{"compound": "Pb2Fe2OS2F2", "space_group": "No. 139", "system": "under 6 GPa", "method": "HISS", "largest on-site spin moment [μB]": 3.479}
{"compound": "MoAlO4", "space_group": "Cmmm", "system": "on the lattice of MoInO4", "method": "hybrid DFT (HSE06)", "remark": "doubtful: differences from other cells or methods may come from unequal k-meshes, smearings or other settings", "largest on-site spin moment [μB]": 0.696}
{"compound": "PbMnBr2I2", "space_group": "C2/m", "method": "r2SCAN+rVV10", "largest on-site spin moment [μB]": 4.598}
{"compound": "Fr2Mn2BrCl5", "space_group": "Amm2", "method": "r2SCAN+rVV10", "remark": "not the ground state", "largest on-site spin moment [μB]": 4.543, "alloy formation enthalpy from the P63/mmc parent compounds FrMnCl3 and FrMnBr3 [meV per atom]": 2.826}
{"compound": "GdGa3O6", "space_group": "No. 146", "system": "+2.4% [0001] uniaxial strain, lateral dimensions fixed", "method": "DFT (PBEsol)", "largest on-site spin moment [μB]": 6.835, "strain-induced change in total energy [meV per atom]": 4.442, "σ_uniaxial (tensile > 0) [GPa]": 5.440}
{"compound": "MgMn2Hg2Te5", "space_group": "No. 44", "system": "using the MgCd2Hg2Te5 cell parameters", "method": "AM05+U", "largest on-site spin moment [μB]": 4.585}
{"compound": "MnO", "space_group": "No. 36", "system": "(001) biaxial strain, ε∥ = -3%, ε⊥ = 0", "method": "vdW-DF-cx", "largest on-site spin moment [μB]": 4.076, "experimental value": "unstrained MnO (Fm-3m): ordered moment = 5 μB (for Mn, neutron diffraction)"}
{"compound": "CuV2O6", "space_group": "No. 2", "method": "TPSSh", "largest on-site spin moment [μB]": 0.658, "experimental value": "ordered moment = 0.72 μB (for Cu, assuming one of two possible magnetic structures, extrapolated to 0 K, by neutron diffraction, on a powder)"}